Simulation summary

crystal & symmetry & system & lab value & method & remark & result \\
\hline
Mo2S2SeTe & P3m1 & +1% biaxial strain in the (0001) plane, other dimensions held & - & PBE+rVV10L & - & hole conductivity effective mass (directional harmonic mean) 1.016 mₑ; strain energy 2.656 meV atom⁻¹; mean in-plane stress σ$_∥$ (positive = tensile) 2.116 GPa \\
magnesium orthogermanate & P-3m1, #164 & (0001)-plane biaxial strain: +0.5% & - & r2SCAN & - & hole conductivity effective mass (directional harmonic mean) 4.414 mₑ \\
Co3 Ni2 Si10 & C2/m, #12 & under uniaxial strain of +2% in the [001] direction, other dimensions fixed & - & LDA & - & average DOS within approximately ±0.4 eV of the Fermi level 0.227 states/eV per atom \\
Ba2 O6 Sn1 Ti1 & P4/mmm, #123 & pressurized to 3 GPa & - & PET-OMat-S (machine-learned potential) & - & volume per atom 13.6 Å³/atom \\
B6 N5 P1 & P-62m, #189 & pressurized to 6 GPa & - & HSE06@PBE & - & theoretical E$_g$ (direct) 1.168 eV \\
ordered Mg$_{0.5}$Zn$_{0.5}$ & Pm-3m, #221 & pressurized to 2.5 GPa & - & PBEsol & - & volume per atom 16.6 Å³/atom \\
Ti4ZnPbC2 & P-6m2 & - & - & vdW-DF2 & - & average DOS within approximately ±0.2 eV of the Fermi level 0.571 states/eV per atom \\
Ba1 O6 Ru2 Sr1 & Fm-3m, #225 & pressurized to 2 GPa & - & PBE & - & average DOS within approximately ±0.2 eV of the Fermi level 0.499 states/eV per atom; spin polarisation of the electronic states near the Fermi level 3.58 %; maximum local spin moment 1.175 μ_B \\
Mo3RuCN3 & P3m1 & - & - & r2SCAN+rVV10 & - & volume per atom 10.1 Å³/atom \\
O6 Ru1 Sr2 Zr1 & I4/m, #87 & +2.4% [100] uniaxial strain & - & SevenNet-0 (machine-learned potential) & - & volume per atom 13.6 Å³/atom \\
ordered GeSe$_{0.5}$Te$_{0.5}$ & P4/mmm, #123 & - & - & PBEsol & - & second-order elastic constant C$_{44}$ 28.32 GPa; polycrystalline Poisson's ratio ν (Hill average) 0.197; isotropic aggregate V$_P$ 4.478 km/s; transverse acoustic velocity v$_T$ in polycrystalline form 2.752 km/s; Debye temperature from elastic constants 315.3 K \\
Bi1 Cu1 Te2 & R3m, #160 & pressurized to 3 GPa & - & PBE+D3(BJ) & - & theoretical E$_g$ 0.00 eV \\
ordered Cd$_{0.25}$Zn$_{0.75}$S & P-43m, #215 & - & Cd0.25Zn0.75S (alloy, P63mc): band gap = 3.2 eV (film, optical absorption) & TPSS & - & theoretical E$_g$ 2.03 eV \\
C8 Mo3 Si5 & P3m1, #156 & - & - & r2SCAN & - & unit-cell edge length a 3.102 Å; c lattice constant 21.73 Å; crystallographic density D$_x$ 4.808 g cm⁻³; mean nearest-neighbour distance 1.918 Å; shortest Si–neighbor distance in the first coordination shell 1.873 Å; longest Si bond length in the first coordination shell 1.953 Å \\
YSc2N3 & P-3m1 & -1% uniaxial strain along [0001] & - & PBEsol & - & volume per atom 12.1 Å³/atom \\
Ge1 O6 Sn1 Zn2 & R3, #146 & - & - & LDA & - & volume per atom 10.2 Å³/atom \\
C4 Hf1 Ti2 W1 & C2/m, #12 & - & - & SevenNet-0 (machine-learned potential) & - & formation energy from the elements -0.73 eV atom⁻¹ \\
scandium orthoaluminate & R-3c, #167 & - & - & PBE0 & - & theoretical E$_g$ (direct) 6.548 eV \\
Mn1 O8 Sn1 Ta2 & C2/m, #12 & (100)-plane biaxial strain: +2.4% & - & PBEsol & - & maximum local spin moment 4.329 μ_B; strain energy 5.514 meV atom⁻¹; mean in-plane stress σ$_∥$ (positive = tensile) 2.639 GPa \\
stannous oxide & - & 2D slab & - & r2SCAN & - & CBM depth below vacuum 2.30 eV \\
Ag1 Na2 Sn1 & P6$_3$/mmc, #194 & +0.75% [0001] uniaxial strain & - & PBEsol & - & average DOS within approximately ±0.2 eV of the Fermi level 0.555 states/eV per atom \\
K2Se3 & Cmc21 & - & volume = 30.89 Å³/atom (diffraction) & r2SCAN & - & volume per atom 30.9 Å³/atom \\
scandium orthoniobate & P2$_1$/c, #14 & - & - & PET-OMat-S (machine-learned potential) & - & shear modulus (VRH average) 92.99 GPa; polycrystalline Young's modulus (Hill) 240.1 GPa \\
cubic CsPbBr3 & Pm-3m & - & - & PBE+D3 & without LO-TO splitting & highest phonon wavenumber at q = 0 (without LO–TO splitting) 97 cm^-1 \\